Simulation summary

Task: estimate the r²SCAN+rVV10 result for V₂Ga₂In₂O₁₁ (P321).
Answer: elastic shear modulus 42 GPa and E 106 GPa

Q: What does r²SCAN+rVV10 give for Sc₃Gd₂Rb₅O₁₀ (Cmcm)?
A: The elastic shear modulus is 56 GPa and the E is 141 GPa.

Q: What does r2SCAN meta-GGA give for Ba₂Sc₂B₄O₁₁ (P2₁/c)?
A: The elastic shear modulus is 43 GPa and the E is 113 GPa.

Task: estimate the r2SCAN meta-GGA result for LiMgOF (P4/nmm).
Answer: elastic shear modulus 90 GPa and E 216 GPa

Task: estimate the r²SCAN+rVV10 result for In₃₁MnAs₃₁Se (R3m).
Answer: elastic shear modulus 28 GPa and E 72 GPa

Q: What does DFT (PBEsol) give for PdZrTe (P4/nmm)?
A: The elastic shear modulus is 30 GPa and the E is 83 GPa.

Q: What does r2SCAN meta-GGA give for PtAgF₆ (P-1)?
A: The elastic shear modulus is 13 GPa and the E is 34 GPa.

Q: What does r2SCAN meta-GGA give for Sc₂PbS₄ (Cmcm)?
A: The elastic shear modulus is 36 GPa and the E is 92 GPa.

Q: What does r2SCAN meta-GGA give for Rb2Hf6Ti9C12O6 (P-31m)?
A: The elastic shear modulus is 98 GPa and the E is 245 GPa.

Task: estimate the r2SCAN meta-GGA result for HfCeO₂N (Pna2₁).
Answer: elastic shear modulus 99 GPa and E 252 GPa

Q: What does r2SCAN meta-GGA give for In₉Cd₅Ni₂₁Sb₇ (P-6)?
A: The elastic shear modulus is 44 GPa and the E is 117 GPa.

Task: estimate the r²SCAN+rVV10 result for In₂Cd₂Se₅ (Pm).
Answer: elastic shear modulus 14 GPa and E 38 GPa

Task: estimate the r2SCAN meta-GGA result for LiCuZnGeS4 (I-4).
Answer: elastic shear modulus 29 GPa and E 76 GPa

Task: estimate the r2SCAN meta-GGA result for ScGeBi (Cmcm).
Answer: elastic shear modulus 18 GPa and E 50 GPa

Task: estimate the r2SCAN meta-GGA result for In₂Hf₂ScN₂ (P-3m1) (spin-restricted).
Answer: elastic shear modulus 81.6 GPa and E 205 GPa

Task: estimate the r2SCAN meta-GGA result for W₄Nb₄Ta₁₄CsAs₄ (P4/mmm).
Answer: elastic shear modulus 40 GPa and E 106 GPa

Task: estimate the DFT (PBEsol) result for Pt₇Sc (Fm-3m).
Answer: elastic shear modulus 80 GPa and E 217 GPa

Task: estimate the DFT (PBEsol) result for GaIr₃RhGe₃ (Pm).
Answer: elastic shear modulus 52 GPa and E 142 GPa

Task: estimate the r²SCAN+rVV10 result for AlBiBa₂O₆ (Fm-3m).
Answer: elastic shear modulus 98 GPa and E 242 GPa

As measured, Hf (P63/mmc) has a shear modulus of 55.8 GPa (single crystal, Hill average of measured single-crystal constants) and a Young's modulus of 138 GPa (hcp, 294 K).
Task: estimate the r2SCAN meta-GGA result for hcp Hf (P63/mmc).
Answer: elastic shear modulus 62 GPa and E 157 GPa

Task: estimate the r2SCAN meta-GGA result for RhMoSi₂ (P2₁).
Answer: elastic shear modulus 95 GPa and E 247 GPa

Q: What does r2SCAN meta-GGA give for GaPd₂Ca₅ (I4/mcm)?
A: The elastic shear modulus is 20 GPa and the E is 51 GPa.

Task: estimate the r²SCAN+rVV10 result for La4Bi3Te (I4/mmm).
Answer: elastic shear modulus 31 GPa and E 79 GPa

Task: estimate the r2SCAN meta-GGA result for WMnB (Pnma).
Answer: elastic shear modulus 203 GPa and E 500 GPa